DFT results

Fe2Pt3Ni3 (space group P4mm); PBE; ΔH$_{f}$ -0.14 eV per atom
orthorhombic K$_{2}$PdAs$_{2}$ (space group No. 63); PBE; ΔH$_{f}$ -0.52 eV per atom
tetragonal ZrO$_{2}$ (space group No. 137); LDA (remark: doubtful: it includes the strain energy of another functional's geometry); ΔH$_{f}$ -3.86 eV per atom; vs experiment: ZrO2 (phase not stated): formation enthalpy = -1080 kJ/mol (298 K)
monoclinic ScCu$_{3}$In$_{2}$O$_{6}$ (space group No. 12); PBEsol; ΔH$_{f}$ -1.55 eV per atom
cubic Ni$_{3}$RuSi$_{8}$ (space group No. 221); RPBE; ΔH$_{f}$ -0.34 eV per atom
InGaAl2O6 (space group #146); PBE; ΔH$_{f}$ -2.26 eV per atom
cubic AgI (space group No. 225); PBEsol; ΔH$_{f}$ -0.30 eV per atom; vs experiment: AgI (phase not stated): formation enthalpy = -61.84 kJ/mol (298 K)
Li4Fe4S4Te3Se (space group P3m1); PBE; ΔH$_{f}$ -0.33 eV per atom
tetragonal NbWO$_{4}$ (space group No. 113); PBEsol; ΔH$_{f}$ -2.32 eV per atom
spinel CdCr$_{2}$Se$_{4}$; PBE (remark: doubtful: it includes the strain energy of another functional's geometry); ΔH$_{f}$ -0.56 eV per atom
tetragonal NaTaO$_{3}$; PBEsol; ΔH$_{f}$ -2.68 eV per atom; vs experiment: NaTaO3 (orthorhombic perovskite, Pnma): formation enthalpy = -1378 kJ/mol, or -2.856 eV/atom (powder, 298 K, oxide melt solution calorimetry with thermochemical cycle)
orthorhombic Zr$_{4}$CN (space group No. 65); WC (remark: doubtful: it includes the strain energy of another functional's geometry); ΔH$_{f}$ -1.10 eV per atom
hexagonal InS (space group No. 194); r²SCAN+D4 (remark: doubtful: it includes the strain energy of another functional's geometry); ΔH$_{f}$ -0.74 eV per atom; vs experiment: InS (Pnnm): formation enthalpy = -33 kcal/mol (298 K)
tetragonal BaCaPd$_{4}$As$_{4}$ (space group No. 139); LDA (remark: doubtful: it includes the strain energy of another functional's geometry); ΔH$_{f}$ -0.70 eV per atom
HfTiV2O8 (space group C222); PBE (remark: doubtful: it includes the strain energy of another functional's geometry); ΔH$_{f}$ -2.77 eV per atom
orthorhombic ordered In$_{0.5}$Ga$_{0.5}$Te (space group No. 23); PET-MAD-S 1.6 (machine-learned potential); ΔH$_{f}$ -0.32 eV per atom
orthorhombic K$_{2}$NaAlAsP (space group No. 46); r2SCAN (remark: doubtful: it includes the strain energy of another functional's geometry); ΔH$_{f}$ -0.72 eV per atom
perovskite YTiO$_{3}$; PBE; ΔH$_{f}$ -3.20 eV per atom
monoclinic CsGaSe$_{3}$ (space group No. 14); vdW-DF-cx (remark: doubtful: it includes the strain energy of another functional's geometry); ΔH$_{f}$ -0.88 eV per atom
rhombohedral ordered ZnS$_{0.5}$Se$_{0.5}$ (space group No. 160); PBE; ΔH$_{f}$ -0.73 eV per atom
galena (PbS); PBE (remark: doubtful: it includes the strain energy of another functional's geometry); ΔH$_{f}$ -0.55 eV per atom; vs experiment: formation enthalpy = -100.4 kJ/mol (298 K)
monoclinic PtGeO$_{3}$ (space group No. 9); PBEsol; ΔH$_{f}$ -0.82 eV per atom
wurtzite BeO (space group No. 186); SevenNet-0 (machine-learned potential); ΔH$_{f}$ -2.77 eV per atom; vs experiment: formation enthalpy = -610.9 kJ/mol (298 K)
hexagonal HfVN$_{2}$ (space group No. 187); MACE-MPA-0 (machine-learned potential); ΔH$_{f}$ -1.33 eV per atom
trigonal MgZn$_{2}$O$_{3}$ (space group No. 156); PBE+D3(BJ) (remark: doubtful: it includes the strain energy of another functional's geometry); ΔH$_{f}$ -1.81 eV per atom
CuAu-type NaBi; r²SCAN+rVV10 (remark: doubtful: it includes the strain energy of another functional's geometry); ΔH$_{f}$ -0.37 eV per atom; vs experiment: formation enthalpy = -15.6 kcal/mol (298 K)
SnSi7C8 (space group R3m); PBE (remark: doubtful: it includes the strain energy of another functional's geometry); ΔH$_{f}$ -0.01 eV per atom
HfZrTa2Nb2N6 (space group Cm); r2SCAN (remark: doubtful: it includes the strain energy of another functional's geometry); ΔH$_{f}$ -1.46 eV per atom
rhombohedral VS$_{2}$ (space group No. 166), 2D form, 1 layer; LDA (remark: doubtful: it includes the strain energy of another functional's geometry); ΔH$_{f}$ -1.00 eV per atom
orthorhombic RuCoNiSi$_{6}$ (space group No. 44); PBE; ΔH$_{f}$ -0.39 eV per atom
orthorhombic ZrTa$_{2}$C$_{3}$ (space group No. 71); AM05 (remark: doubtful: it includes the strain energy of another functional's geometry); ΔH$_{f}$ -0.81 eV per atom
Ge$_{2}$CrWTe$_{6}$, 2D form; PBEsol (remark: doubtful: a missing or small moment may come from starting with too little spin, or none); ΔH$_{f}$ 0.12 eV per atom